Simulation summary

Compound; Symmetry; Case; Method; Remark; Result; experiment
trigonal TiO₂; P3₂21; +2.4% (0001) biaxial strain; DFT-PBE; -; volume per atom 20.4 Å³/atom; unstrained TiO2 (P42/mnm): volume 10.39 Å³/atom (300 K, diffraction)
yavapaiite-type MoBaP₂O₈; -; +1.6% (001) biaxial strain; DFT-PBEsol; -; magnetic moment 0.17 μB per atom; -
Bi₂Se₃; -; sheet; r²SCAN+D3(BJ); -; electron affinity χ 4.96 eV; -
In2S2Se; P-3m1; -; r²SCAN+D3(BJ)-ATM; -; volume per atom 27.3 Å³/atom; -
trigonal ZnBaO₂; P3₁21; -; DFT-PBEsol; -; volume per atom 16.6 Å³/atom; volume 17.00 Å³/atom (diffraction)
cubic ordered Sn₀.₁₂₅Si₀.₈₇₅; P-43m; -; DFT (LDA); -; "Hill shear modulus 54.64 GPa; VRH Young's modulus 135.6 GPa; c11 142.6 GPa; c12 59.53 GPa; c44 65.68 GPa; Poisson's ratio (Voigt–Reuss–Hill average) 0.241"; -
Fe2NiB3; Cmcm; -1.5% biaxial strain in the (001) plane; MACE-MPA-0 (machine-learned potential); -; volume per atom 7.7 Å³/atom; -
Pb3GeS2Te2; P4/mmm; -; MACE-MPA-0 (machine-learned potential); -; formation energy -0.31 eV atom⁻¹; -
orthorhombic ordered Ta₀.₅Nb₀.₅WCN; Pmm2; +1.5% (001) biaxial strain; DFT-r2SCAN; -; "longest Ta–neighbour distance in the first coordination sphere 2.243 Å; out-of-plane strain ε⊥ for the (001) orientation -0.771 %"; -
β-AlNi; -; +2% [111] uniaxial strain; PET-OMAD-S (machine-learned potential); without LO-TO splitting; maximum zone-center phonon frequency (no LO-TO splitting) 301 1/cm; -
ordered In₀.₅Ga₀.₅S; -; sheet, cell parameters taken from InGaSe₂; PET-OMat-S (machine-learned potential); -; frequency of the lowest Γ-point optical mode (negative values denote imaginary frequencies) 52.55 1/cm; -
HPbOCl; Pnma; -; rev-vdW-DF2; -; longest Cl–neighbour distance in the first coordination sphere 2.627 Å; -
AuGaSeTe; P4/mmm; -; DFT-r2SCAN; -; volume per atom 22.4 Å³/atom; -
tetragonal NiCoFe₂; P4/mmm; biaxially strained by +1% in the (100) plane, cell otherwise fixed; TPSS; -; magnetic moment 1.98 μB per atom; -
CsMgF3; Pm-3m; -; PET-OMat-S (machine-learned potential); -; "longitudinal sound speed in the polycrystalline material 4.936 km/s; transverse wave speed cT in a polycrystalline solid 2.817 km/s; Debye temperature (elastic) 374.6 K"; -
Si5Ge3; P-43m; -3% biaxial strain in the (110) plane; Tersoff (force field); -; "strain energy Es 24.24 meV/atom; avg. in-plane stress (+ = tension) -6.386 GPa"; -
Ba4Ti2MnO10; I4/mmm; -; PBE+U; -; volume per atom 14.1 Å³/atom; -
hexagonal Cs₃IBr₂; P-6m2; -; DFT-PBE; -; volume per atom 53.6 Å³/atom; -
ZrS; P63/mmc; -; LAK; -; formation energy -1.65 eV atom⁻¹; -
rhombohedral In₃AlNSb₃; R3m; -1.2% (0001) biaxial strain; DFT-PBEsol; -; out-of-plane strain ε⊥ for the (0001) orientation 0.878 %; -
tetragonal Co₆WTi; P4/mmm; biaxially strained by +2.25% in the (001) plane, cell otherwise fixed; EAM (force field); -; "strain energy Es 13.12 meV/atom; avg. in-plane stress (+ = tension) 7.191 GPa"; -
tetragonal Ti₂CuRu; P4/mmm; cell parameters taken from RuCuAl₂; DFT-PBEsol; -; "mean density of states in a window of roughly ±0.2 eV centred on EF 0.882 states/eV per atom; average Fermi velocity 2.793 10⁵ m/s; directionally averaged bare plasma frequency 4.442 eV; Drude ħω_p (ab-plane component) 4.143 eV; c-axis Drude plasma frequency 4.986 eV; ρ × λ (directional average) 8.798 10⁻¹⁶ Ω m²"; -
tetragonal NbKO₃; -; -; HSE06@PBE; -; theoretical direct gap Eg,dir 4.332 eV; -
rhombohedral ordered Sn₀.₂Ge₀.₄Si₀.₄; R3m; biaxially strained by -3.6% in the (0001) plane, cell otherwise fixed; DFT-PBE; -; "nearest-neighbor distance averaged over all atoms 2.426 Å; minimum first-shell distance around Sn 2.557 Å; longest Sn–neighbour distance in the first coordination sphere 2.733 Å"; -
hcp Ru; P63/mmc; -1.2% biaxial strain in the (11-20) plane; DFT-r2SCAN; -; volume per atom 13.3 Å³/atom; unstrained Ru (P63/mmc): volume 13.55 Å³/atom (diffraction)
tetragonal ordered BaZr₀.₅Ti₀.₅O₃; P4/mmm; -2% [110] uniaxial strain; rigid-ion Morse (force field); -; "strain energy Es 4.412 meV/atom; uniaxial normal stress (compression negative) -5.140 GPa"; -
monoclinic ordered Sn₀.₂₅Ge₀.₇₅Te; Pm; +1% (001) biaxial strain; rev-vdW-DF2; -; "longest Te–neighbour distance in the first coordination sphere 3.362 Å; out-of-plane strain ε⊥ for the (001) orientation -0.317 %"; -
orthorhombic ordered W₀.₅Mo₀.₅; Pmm2; -; EAM (force field); -; volume per atom 15.9 Å³/atom; -
YSc6AlN8; Pm; -; SevenNet-l3i5 (machine-learned potential); -; frequency of the lowest Γ-point optical mode (negative values denote imaginary frequencies) 30.33 1/cm; -
hexagonal ordered MoSe₀.₅Te₁.₅; P-6m2; -; DFT-r2SCAN; -; conduction-band effective mass 0.67 m0; -
rhombohedral ZrHfCN; R3m; -0.8% (0001) biaxial strain; MACE-MPA-0 (machine-learned potential); -; "strain energy Es 2.845 meV/atom; avg. in-plane stress (+ = tension) -4.692 GPa"; -
cubic ordered Ga₀.₂₅Al₀.₇₅N; P-43m; -3% (001) biaxial strain; GW (G₀W₀@PBE); -; theoretical direct gap Eg,dir 4.655 eV; Ga0.25Al0.75N (alloy, wurtzite, P63mc): band gap 5.25 eV (film, 300 K, deep-UV photoluminescence)